{"compound": "As2 Ca3 Cu3 Sb1", "space_group": "P-62m", "method": "PBEsol", "average volume per atom [Å3/atom]": 19.2}
{"compound": "Sr2ScTiO6", "space_group": "C2/m", "method": "HSE06", "average DOS within approximately ±0.4 eV of the Fermi level [states/eV per atom]": 0.264, "degree of spin polarisation around EF [%]": -94.66, "largest on-site spin moment [Bohr magnetons]": 0.194}
{"compound": "In1 P1 Sr1", "space_group": "P3m1", "system": "neutral vacant In site (Va_In), calculated in a cell of 27 atoms", "method": "HSE06", "calculated width of the largest electronic gap close to EF [eV]": 1.011, "calculated E_LUMO − E_HOMO [eV]": 0.000}
{"compound": "Be1 Mg1 Se2", "space_group": "Cm", "system": "As-on-Se substitution (As_Se) (next to 1 Be), 1 out of 24", "method": "PBEsol", "M_tot per cell [Bohr magnetons]": 1, "largest on-site spin moment [Bohr magnetons]": 0.262}
{"compound": "Ti6InBi", "space_group": "Amm2", "system": "neutral Ti vacancy (site 4 of 4), 32-atom cell, from the pure elements", "method": "mBEEF", "remark": "doubtful: it includes the strain energy of another functional's geometry", "energy of formation [eV]": 1.31}
{"compound": "Pd1 Sb1 Sr1", "space_group": "P-6m2", "system": "(11-20) facet, 4.5 Å thin film", "method": "HSE06", "vacuum work function [eV]": 4.30}
{"compound": "Sn2 Ta1", "space_group": "P6_222", "system": "(11-20) facet, 11.6 Å thin film", "method": "PBEsol", "calculated E_gap [eV]": 0.00}
{"compound": "Ge2 Ni1 Pr1", "space_group": "Cmcm", "method": "optPBE-vdW", "degree of spin polarisation around EF [%]": 82.38, "largest on-site spin moment [Bohr magnetons]": 1.930}
{"compound": "Br1 I1 S2 Sc2", "space_group": "Pmm2", "system": "free-standing 2D crystal, 1L nanosheet", "method": "HSEsol", "calculated E_gap [eV]": 2.84}
{"compound": "pentatitanium trisilicide", "space_group": "P6_3/mcm", "system": "Co-on-Si substitution (Co_Si), 1 out of 12", "method": "PBEsol", "average DOS within approximately ±0.4 eV of the Fermi level [states/eV per atom]": 0.797}
{"compound": "Au3 Co4 Na1 O8", "space_group": "Imm2", "method": "r²SCAN", "remark": "doubtful", "electron band mass [mₑ]": 0.88}
{"compound": "Co1 Cu1 Ni2", "space_group": "I4/mmm", "method": "SevenNet-l3i5 (machine-learned potential)", "Voigt–Reuss–Hill shear modulus [GPa]": 83.70, "isotropic Young's modulus in the Voigt–Reuss–Hill (VRH) scheme [GPa]": 223.8, "second-order elastic constant C11 [GPa]": 287.1, "second-order elastic constant C12 [GPa]": 200.0, "second-order elastic constant C13 [GPa]": 198.8, "second-order elastic constant C33 [GPa]": 286.1}
{"compound": "T′-lanthanum copper oxide", "space_group": "I4/mmm", "system": "Re-on-Cu substitution (Re_Cu), 1 out of 5", "method": "PBEsol", "average DOS within approximately ±0.4 eV of the Fermi level [states/eV per atom]": 0.180, "degree of spin polarisation around EF [%]": 33.14, "M_tot per cell [Bohr magnetons]": 0.928, "largest on-site spin moment [Bohr magnetons]": 0.393}
{"compound": "B2 Fe4 Mn1 P1", "space_group": "Fmmm", "system": "Cr-on-Mn substitution (Cr_Mn), 1 out of 4", "method": "PET-OMat-S (machine-learned potential)", "substitutional energy [eV]": 0.39}
{"compound": "Se3 Ta1 Te1 W1", "space_group": "P3m1", "method": "LDA", "average DOS within approximately ±0.4 eV of the Fermi level [states/eV per atom]": 0.429}
{"compound": "Al1 B1 N2", "space_group": "R3m", "system": "(11-20) facet, 5.7 Å thin film", "method": "HSE06", "calculated direct band gap [eV]": 4.132}
{"compound": "Ca3 Ga3 Ge2 Pd1", "space_group": "P31m", "system": "neutral Ge-on-Pd antisite defect (Ge_Pd), 54-atom supercell, referenced to the pure elements", "method": "mBEEF", "remark": "doubtful: it includes the strain energy of another functional's geometry", "energy of formation [eV]": 1.18}
{"compound": "Ba1 La1 N1 O1", "space_group": "Pca2_1", "method": "vdW-DF-cx", "remark": "doubtful: it includes the strain energy of another functional's geometry", "E_f [eV per atom]": -2.17}
{"compound": "Mg3 S2 Se1", "space_group": "Immm", "system": "(010) facet, 10.6 Å thin film", "method": "r²SCAN", "specific surface energy [J/m²]": 0.44}
{"compound": "Li3 Mn1 Pt4 Sn4", "space_group": "P-43m", "method": "r²SCAN", "remark": "not the ground state", "average volume per atom [Å3/atom]": 19.7}
{"compound": "Co2 Rb1 Se2", "space_group": "I4/mmm", "system": "(101) facet, 11.0 Å thin film", "method": "HSE06", "remark": "doubtful", "CBM depth below vacuum [eV]": 3.55}
{"compound": "Nb4Cu8Al3Ga", "space_group": "I4/mmm", "method": "r²SCAN", "E_f [eV per atom]": -0.12}
{"compound": "Ge2 Sn1 Sr2", "space_group": "P4/mbm", "system": "neutral interstitial Sr (Sr_i), calculated in a cell of 30 atoms", "method": "r²SCAN+SOC", "remark": "doubtful: the cell's symmetry or starting geometry may have kept it from a lower structure", "average DOS within approximately ±0.4 eV of the Fermi level [states/eV per atom]": 0.358}
{"compound": "KCdCO3F", "space_group": "P-6c2", "system": "neutral O vacancy, 42-atom cell", "method": "GW (G0W0@HSE06)", "calculated width of the largest electronic gap close to EF [eV]": 5.424, "calculated E_LUMO − E_HOMO [eV]": 5.424, "observed": "undoped KCdCO3F (P-6m2): optical gap = 5.11 eV (powder, diffuse reflectance)"}